Within r2SCAN+rVV10, neutral Ge on the Ru site in Ru₂GeSi (space group No. 225) (supercell size: 32 atoms, reference: pure elements) (remark: doubtful: it includes the strain energy of another functional's geometry) is found to have an E_form of 4.71 eV.
a (010)-oriented K₃Na₂I₅ surface (space group No. 71) (d_slab = 10.3 Å) was studied in DFT (LDA), where its EA equals 2.40 eV.
a (110)-oriented Bi₂OSF₂ surface (space group No. 26) (d_slab = 6.9 Å) was studied in DFT (PBEsol), where its surface energy σ equals 0.31 J/m2.
A neutral Rh vacancy (14-fold site) in Ti₂NbRh₃ (space group No. 123) (calculated in a cell of 24 atoms) was studied in hybrid DFT (HSE06), where its average DOS within approximately ±0.4 eV of the Fermi level equals 0.470 states/eV per atom.
Ba2BiNbO6 (space group R3) was studied in hybrid DFT (HSE06), where its calculated largest energy gap near the Fermi level equals 4.010 eV and its calculated HOMO-LUMO energy gap ΔEHL equals 4.010 eV. Experimentally, Ba2BiNbO6 (double perovskite, R-3) has a band gap of 2.8 eV (film, 300 K, UV-vis-NIR absorption).
Within DFT (LDA), AgPbSeF (space group P4/nmm) is found to have a calculated lowest direct band-gap energy E_dir of 1.337 eV.
a (100)-oriented Be₂SnSiP₄ surface (space group No. 82) (d_slab = 5.2 Å) was studied in SCAN+rVV10, where its valence band maximum below the vacuum level equals 5.00 eV.
a (010)-oriented La₂IrPd surface (space group No. 38) (d_slab = 3.9 Å) was studied in DFT (PBEsol), where its surface energy σ equals 1.04 J/m2.
Within DFT (r2SCAN), an Y atom occupying a Zr lattice site in ZrNiCuSi₂ (space group No. 119) (1 of 5 replaced) is found to have a substitutional energy of -0.11 eV.
A neutral I interstitial in RbZnI3 (space group C2/m) (30-atom cell) was studied in DFT (r2SCAN), where its largest atomic shift in the host crystal equals 2.165 Å.
A neutral O interstitial in LiLaC2O6 (space group C2/c) (40-atom cell, from the pure elements) was studied in MACE-MPA-0 (machine-learned potential), where its E_form equals 1.32 eV.
A 2D sheet of HgPH₃ (space group No. 11) (1-layer-thick film) was studied in DFT (LDA), where its EA equals 3.21 eV.
Within r2SCAN+rVV10, a 2D sheet of Ca₂CdI₆ (space group No. 162) (4-layer stack) is found to have a cleavage energy of 0.19 J/m2.
Within optB88-vdW, a Cl atom occupying a N lattice site in cubic InN (1 of 16 replaced) is found to have a maximum spin magnetic moment on a single atom of 0.000 Bohr magnetons.
a (10-10)-oriented La₃IrNi₂Zn₃ surface (space group No. 189) (d_slab = 18.5 Å) was studied in SevenNet-0 (machine-learned potential), where its surface energy σ equals 0.80 J/m2.
Within HISS, Hf substituting for Mo in 2H-MoS2 (space group P63/mmc) (25% Hf) is found to have a calculated HOMO-LUMO energy gap ΔEHL of 0.063 eV.
Within hybrid DFT (HSE06), Y₈Pt₃PSe₄ (space group No. 166) is found to have an average DOS within approximately ±0.4 eV of the Fermi level of 0.530 states/eV per atom.
Within DFT (r2SCAN), a (110)-oriented Mn₂Au₃Al surface (space group No. 99) (d_slab = 4.8 Å) is found to have a magnetic moment of 1.46 Bohr magnetons per atom.
In substituting for Au in LaAuBi (space group P63/mmc) (1 in 12) was studied in r2SCAN+rVV10, where its substitutional energy equals 1.43 eV.
A neutral In vacancy (site 3 of 5) in In₅GaP₆ (space group No. 8) (supercell size: 36 atoms, reference: pure elements) was studied in hybrid DFT (HSE06) (remark: doubtful: it includes the strain energy of another functional's geometry), where its E_form equals 5.48 eV.
A Ca atom occupying a Sr lattice site in SrMg₂Pd (space group No. 63) (1 of 8 replaced) was studied in hybrid DFT (HSE06), where its substitutional energy equals -0.03 eV.
A Ti atom occupying a Mg lattice site (3-fold site) in Mg₃BN₃ (space group No. 194) (1 of 24 replaced) was studied in DFT (PBEsol) (remark: doubtful: the moment doesn't fit the electron count, so bands are partly filled on this k-mesh), where its net spin magnetisation per cell equals 0.872 Bohr magnetons and its maximum spin magnetic moment on a single atom equals 0.366 Bohr magnetons.
The (11-20) surface of CsTbS2 (space group R-3m) (4.1 Å film) was studied in DFT (PBEsol), where its EA equals 3.53 eV.
A Te atom occupying a Ga lattice site in chalcopyrite AgGaSe₂ (25% Te-doped) was studied in DFT (r2SCAN), where its net spin magnetisation per cell equals 1 Bohr magnetons and its maximum spin magnetic moment on a single atom equals 0.290 Bohr magnetons.